How well do first-principles methods describe omeiite (OsAs2) (Pnnm)?

Density. Calculations give 10.8 g/cm³ with DFT (PBE), 11.13 g/cm³ with r2SCAN+rVV10, 11.04 g/cm³ with r2SCAN meta-GGA, 11.16 g/cm³ with r2SCANh, 11.16 g/cm³ with DFT (PBEsol), 11.22 g/cm³ with HSE06 hybrid DFT and 11.27 g/cm³ with DFT-LDA. Measurements give 11.21 g/cm³ (omeiite) and 11.2 g/cm³ (omeiite, 298 K, calculated from cell of natural mineral, about 14% Ru on Os site, X-ray cell).

Volume. Calculations give 18.04 Å³/atom with rVV10, 17.14 Å³/atom with optB86b-vdW, 16.92 Å³/atom with WC, 19.23 Å³/atom with vdW-DF2, 16.78 Å³/atom with HSE06 hybrid DFT, 16.78 Å³/atom with PBE0, 17.41 Å³/atom with PET-OMat-S (machine-learned potential), 16.89 Å³/atom with PET-OMAD-S (machine-learned potential), 17.42 Å³/atom with DFT (PBE), 16.9 Å³/atom with r2SCAN+D4, 16.87 Å³/atom with DFT (PBEsol), 17.17 Å³/atom with vdW-DF3-opt2, 16.63 Å³/atom with DFT-LDA and 17.06 Å³/atom with r2SCAN meta-GGA. In the lab it is 16.66 Å³/atom (298 K, diffraction).

Band gap. Calculations give 0.80 eV with r2SCAN meta-GGA, 0.64 eV with vdW-DF-cx, 0.88 eV with PBEsol with ACBN0's U's, on the r2SCAN structure, 0.60 eV with DFT-LDA, 0.64 eV with r2SCAN-L, 1.27 eV with HSE06 hybrid DFT, 1.94 eV with PBE0, 0.66 eV with DFT (PBEsol), 1.01 eV with GW (G₀W₀@r2SCAN), 0.25 eV with vdW-DF2, 1.01 eV with GW (G₀W₀@PBE), 2.03 eV with M06, 1.00 eV with GW (G₀W₀@PBEsol) and 0.91 eV with GW (G₀W₀@LDA). Measurements give 0.9 eV (powder, 300 K, optical reflectance).